Calculated properties

| compound | space group | system | lab value | functional | remark | calculated bandgap [eV] |
|---|---|---|---|---|---|---|
| MgIn2SnN4 | I-42m | on the lattice of MgGa2SnN4 | - | N12 | - | 0.9 |
| Zn2Si2P3As | C2 | - | - | DD-RSH-CAM | - | 1.9 |
| InGa5Sb6 | R3 | (0001) biaxial strain, ε = -1% | - | LDA | - | 0.0 |
| Ca2SSe | P4/mmm | +1.5% (001) biaxial strain, out-of-plane dimension fixed | - | r²SCAN0 | - | 4.3 |
| Mg5ZnO6 | P-6m2 | - | - | PBE0-1/3 | - | 5.9 |
| Mg2HfTiN4 | P2/m | - | - | GGA-PBEsol | - | 0.6 |
| InGaPSb | R3m | +2.4% uniaxial strain along [0001] | - | optB88-vdW | - | 0.0 |
| CsLiZnO2 | I-4m2 | - | - | DD-r²SCANH+SOC | - | 5.5 |
| Na2SiTeO6 | R3 | - | - | M11-L | - | 4.2 |
| Al6P2AsSb3 | P3m1 | (11-20) biaxial strain, ε = +3% | - | HISS | - | 1.0 |
| PbCdSSe | P63mc | - | - | HSE | - | 1.9 |
| V3S5Se | P3m1 | at the lattice parameters of Mo3S5Se | - | r²SCAN+D3(BJ)-ATM | - | 0.0 |
| NbTi2C2N | P3m1 | on the lattice of HfTi2C2N | - | HSE12+SOC | - | 0.0 |
| SnGeSi6 | Pm | [100], [001] shear strain component = +0.75% | - | LC-ωPBE | - | 4.7 |
| SrSe4 | Cmmm | - | - | HSE | doubtful: it relaxed to a cell whose proportions differ from the given one's by over 8% | 0.0 |
| Al2BP3 | P3m1 | +2% uniaxial strain along [0001] | - | evGW0@r²SCAN | - | 1.9 |
| Cd2SnGeAs4 | I-4 | - | - | HSE | - | 0.4 |
| A15 Mo3Sn | Pm-3n | (110) biaxial strain, ε = +1.6% | - | r²SCAN+SOC | - | 0.0 |
| HfSnO4 | I-4m2 | +1.6% (110) biaxial strain, out-of-plane dimension fixed | - | HSE | - | 4.6 |
| Ba3SrAu2O4Br2 | Cm | - | - | GGA-PBEsol | - | 2.2 |
| NaBiS2 | R-3m | - | NaBiS2 (alloy, Fm-3m): band gap = 1.4 eV (nanostructure, optical absorption) | HISS | - | 2.1 |
| rocksalt RbCl | - | - | band gap = 8.5 eV | HSE | - | 6.3 |
| Al6TeO12 | R-3 | - | - | GGA-PBEsol | - | 3.5 |
| rhombohedral Al4C3 | - | - | band gap = 2.3 eV (single crystal, optical absorption) | HSE | - | 2.2 |
| ZrTiZn2Si4 | P4mm | on the lattice of ZrTiCu2Si4 | - | HSE03 | - | 0.0 |
| ZrPt2Se4Te2 | P-3m1 | - | - | rVV10 | - | 0.0 |
| HfMo2O8 | P-3m1 | (0001) biaxial strain, ε = -3.6% | - | DD-RSH-CAM | - | 6.5 |
| LiO | P42/mnm | - | LiO (P63/mmc): optical gap = 3.0 eV (powder, 295 K, UV/Vis diffuse reflectance) | LDA | - | 3.2 |
| AlB2P3 | P3m1 | - | - | GGA-PBEsol | - | 0.0 |
| BeZnTe2 | Pmn21 | - | - | HISS+SOC | - | 2.6 |
| MgLa2 | C2/c | - | - | HISS+SOC | - | 0.0 |
| InGaAs2O8 | Immm | - | - | HISS | - | 3.8 |